{"compound": "cubic cobaltosic oxide (Co₃O₄)", "space_group": "Fd3̄m", "system": "+1.5% uniaxial strain along [001], other dimensions held", "method": "PET-MAD-S 1.6 (machine-learned potential)", "strain-induced change in total energy [meV/atom]": 1.727, "uniaxial stress (tension positive) [GPa]": 4.134}
{"compound": "tetragonal KMgP", "space_group": "P4/nmm", "method": "PBEsol", "remark": "without LO-TO splitting", "highest optical phonon frequency at Γ [cm-1]": 341}
{"compound": "trigonal zinc silicon nitride (ZnSiN₂)", "space_group": "P3m1", "method": "PBE", "calculated direct band gap [eV]": 0.611}
{"compound": "orthorhombic Ca₂Cu₃O₅", "space_group": "Immm", "method": "PBE", "average DOS within approximately ±0.2 eV of the Fermi level [states/eV per atom]": 0.439}
{"compound": "tetragonal Sn₄ZnSe₅", "space_group": "I4/mmm", "method": "BLYP", "enthalpy of formation [eV atom⁻¹]": -0.48}
{"compound": "monoclinic Ge₁₁Si", "space_group": "Cm", "system": "+1% biaxial strain in the (010) plane, other dimensions held", "method": "optB86b-vdW", "calculated band-gap energy [eV]": 0.00}
{"compound": "CuP2", "space_group": "P21/c", "system": "+0.5% biaxial strain in the (010) plane", "method": "PBE", "cell length a [angstrom]": 5.833, "cell parameter along the b axis [angstrom]": 4.806, "lattice constant c [angstrom]": 7.580, "crystallographic density Dx [g cm⁻³]": 4.247, "mean nearest-neighbour distance [angstrom]": 2.232, "minimum first-shell distance around Cu [angstrom]": 2.268, "experiment": "CuP2 (P21/c): a = 5.8, b = 4.806, c = 7.526 Å (X-ray diffraction, on the paper's own axes); unstrained CuP2 (P21/c): density = 4.2 g/cm³"}
{"compound": "Mg2P2O7", "space_group": "C2/m", "system": "on the lattice of Mg2As2O7", "method": "LDA", "calculated direct band gap [eV]": 4.731}
{"compound": "orthorhombic CuAsH₄", "space_group": "Cmmm", "method": "rev-vdW-DF2", "crystallographic density Dx [g cm⁻³]": 4.398, "mean nearest-neighbour distance [angstrom]": 1.833, "cell length a [angstrom]": 6.029, "cell parameter along the b axis [angstrom]": 6.062, "lattice constant c [angstrom]": 2.944, "As-site bond length averaged over the 2 nearest neighbours [angstrom]": 1.893}
{"compound": "orthorhombic MgHgZnTe₃", "space_group": "C222₁", "method": "GLLB-SC", "conduction-band effective mass [m_0]": 0.12}
{"compound": "InSbSe2Te", "space_group": "R3m", "system": "+2% biaxial strain in the (0001) plane, other dimensions held", "method": "MACE-MPA-0+D3(BJ) (machine-learned potential)", "remark": "without LO-TO splitting", "highest optical phonon frequency at Γ [cm-1]": 191}
{"compound": "InAl3O6", "space_group": "R-3", "method": "MACE-MPA-0+D3(BJ) (machine-learned potential)", "elastic stiffness c44 [GPa]": 61.88}
{"compound": "sinoite (disilicon dinitride oxide)", "method": "MACE-MPA-0 (machine-learned potential)", "mean atomic volume [Å^3/atom]": 12.2, "experiment": "volume = 11.76 Å³/atom (diffraction)"}
{"compound": "orthorhombic YSc₆AlN₈", "space_group": "Pmm2", "method": "PBE", "longest Y bond length in the first coordination shell [angstrom]": 2.363}
{"compound": "rhombohedral BaSrNF", "space_group": "R3m", "method": "MS2", "calculated direct band gap [eV]": 1.679}
{"compound": "Sr2HfTiO6", "space_group": "Pmm2", "system": "+2.4% biaxial strain in the (001) plane", "method": "PBEsol", "strain-induced change in total energy [meV/atom]": 15.51, "⟨σ∥⟩ (tension positive) [GPa]": 8.036}
{"compound": "tetragonal PbCo₂ZrO₆", "space_group": "P4/mmm", "method": "WC", "average DOS within approximately ±0.2 eV of the Fermi level [states/eV per atom]": 0.428}
{"compound": "orthorhombic PdNi₂", "space_group": "Immm", "method": "PBEsol", "cell length a [angstrom]": 2.605, "cell parameter along the b axis [angstrom]": 3.523, "lattice constant c [angstrom]": 7.776, "crystallographic density Dx [g cm⁻³]": 10.42, "mean nearest-neighbour distance [angstrom]": 2.513, "minimum first-shell distance around Pd [angstrom]": 2.544}
{"compound": "rhombohedral CuAlTi₂O₆", "space_group": "R3", "system": "-2.25% biaxial strain in the (0001) plane, other dimensions held", "method": "PBEsol", "strain-induced change in total energy [meV/atom]": 17.54, "⟨σ∥⟩ (tension positive) [GPa]": -13.49}
{"compound": "tetragonal Ca₂TiSiO₆", "space_group": "P4/mmm", "system": "+0.5% uniaxial strain along [110]", "method": "PBEsol", "cell length a [angstrom]": 3.755, "lattice constant c [angstrom]": 7.327, "crystallographic density Dx [g cm⁻³]": 4.052, "mean nearest-neighbour distance [angstrom]": 1.965, "minimum first-shell distance around O [angstrom]": 1.715, "longest O bond length in the first coordination shell [angstrom]": 1.877}
{"compound": "CsCl-type ruthenium monoaluminide", "system": "at 6 GPa", "method": "PET-OMat-S (machine-learned potential)", "remark": "without LO-TO splitting", "highest optical phonon frequency at Γ [cm-1]": 324}
{"compound": "WSSe", "space_group": "P-6m2", "system": "-3% biaxial strain in the (0001) plane, other dimensions held", "method": "PBE0", "calculated band-gap energy [eV]": 2.08, "experiment": "WSSe (P3m1): optical gap = 1.84 eV (film, 1 layer, photoluminescence band centre)"}
{"compound": "cubic niobium iron antimonide (NbFeSb)", "space_group": "F4̄3m", "method": "r2SCAN", "mean atomic volume [Å^3/atom]": 17.3}
{"compound": "monoclinic InGaTeSe", "space_group": "P2/m", "system": "+1.6% uniaxial strain along [001]", "method": "PBE", "mean atomic volume [Å^3/atom]": 26.7}
{"compound": "tetragonal Be₂RuPt", "space_group": "P4/mmm", "system": "at 8 GPa", "method": "r2SCAN+rVV10", "mean atomic volume [Å^3/atom]": 10.5}
{"compound": "monoclinic Cd₂Sn₂S₃Se", "space_group": "Pm", "method": "PBEsol", "Cd-site bond length averaged over the 6 nearest neighbours [angstrom]": 2.752}
{"compound": "trigonal Zn₆S₅Se", "space_group": "P3m1", "method": "LDA", "calculated band-gap energy [eV]": 1.49}
{"compound": "trigonal YScInN₃", "space_group": "P3m1", "method": "LDA", "mean atomic volume [Å^3/atom]": 12.4}
{"compound": "orthorhombic CdHg₂Te₃", "space_group": "Imm2", "system": "+2.4% biaxial strain in the (001) plane", "method": "Stillinger-Weber (force field)", "strain-induced change in total energy [meV/atom]": 6.192, "⟨σ∥⟩ (tension positive) [GPa]": 1.196}
{"compound": "monoclinic SnSi₇Ge₈", "space_group": "Cm", "system": "-2.4% biaxial strain in the (100) plane", "method": "PBE", "mean atomic volume [Å^3/atom]": 21.9}
{"compound": "hexagonal Pt₆GeSi₂", "space_group": "P6̄", "method": "PBEsol", "mean atomic volume [Å^3/atom]": 14.6}
{"compound": "rhombohedral Li₂TaNbS₆", "space_group": "R3̄", "method": "PBEsol", "remark": "doubtful", "average DOS within approximately ±0.2 eV of the Fermi level [states/eV per atom]": 0.056}